Calculated properties

When ZnNi(CN)2 (P-4m2) is calculated with DFT (r2SCAN), the volume per atom is 12.1 Å³/atom. When LiCu<sub>3</sub>O<sub>4</sub> (Pm-3n) (compare: mixture) is calculated with DFT (PBEsol), the volume calculated with the PBEsol functional is 9.45 Å³/atom, the PBEsol formation enthalpy ΔH<sub>f</sub> at 0 K is -0.879 eV per atom and the maximum atomic moment m<sub>max</sub> at the PBEsol level is 0.00 μB. In experiments on K2Se3 (Cmc21), the volume is 30.89 Å³/atom (diffraction). We ran DFT (r2SCAN) on K2Se3 (Pnma) and found that its volume per atom is 30.9 Å³/atom. When BaMg2Ag2 (I4/mmm) is calculated with DFT (PBE), the volume per atom is 27.9 Å³/atom. We ran DFT (r2SCAN) on K<sub>2</sub>Ba<sub>2</sub>W<sub>3</sub>O<sub>12</sub> (P1) and found that its shear modulus G is 13.8 GPa and its modulus of elasticity is 35.1 GPa. We ran DFT (r2SCAN) on Cs<sub>3</sub>YF<sub>6</sub> (R-3) and found that its theoretical band-gap energy is 7.03 eV. We ran PBE linear response, Monte Carlo on TiMn (Pm-3m) (transition: Curie) and found that its Curie point from linear-response theory is 419 K. When LiAg<sub>2</sub>VO<sub>4</sub> (C2/c) is calculated with r²SCAN+rVV10, the mass density is 5.27 g cm⁻³, the decomposition energy ΔE<sub>d</sub> (compound minus competing phases) is 77 meV/atom and the cohesive energy is 4.67 eV per atom. Experiment gives Al2S3 (P61) a formation enthalpy of -172.9 kcal/mol (298 K, combustion microbomb calorimetry). When defect-spinel aluminium sulphide (nonmagnetic calculation) is calculated with DFT (r2SCAN), the formation energy is -1.25 eV per atom. When K<sub>2</sub>PdF<sub>4</sub> (potassium tetrafluoropalladate(II)) (I4/mmm) is calculated with hybrid DFT (HSE06), the theoretical minimum vertical gap between the valence and conduction bands is 4.51 eV. When Cs<sub>3</sub>NiO<sub>2</sub>(O<sub>2</sub>)<sub>2</sub> (Imma) is calculated with r²SCAN+U, the formation energy is -1.10 eV per atom. When Cs<sub>2</sub>Al<sub>4</sub>O<sub>7</sub> (C2) is calculated with DFT (r2SCAN), the mass density is 3.92 g cm⁻³, the decomposition energy ΔE<sub>d</sub> (compound minus competing phases) is 58 meV/atom and the cohesive energy is 5.66 eV per atom. When NaSi (sodium silicide) (P-43n) is calculated with DFT (r2SCAN), the ε<sub>∞</sub> (r2SCAN) is 7.92. We ran HSE06+D3 on (PCl<sub>3</sub>)(BrCl) (P1) and found that its magnetic moment per atom is 0.00 μ_B/atom. We ran r²SCAN+U on Na<sub>3</sub>MnCr<sub>3</sub>O<sub>8</sub> (R-3m) and found that its maximum local magnetic moment is 2.71 μB, its J<sub>s</sub> is 0.00 T and its min(E<sub>non</sub>-FM) − E<sub>FM</sub> is -11 meV per magnetic atom. When Y<sub>6</sub>Rh<sub>3</sub>Si<sub>5</sub> (Cm) is calculated with DFT (r2SCAN), the formation energy is -1.00 eV per atom.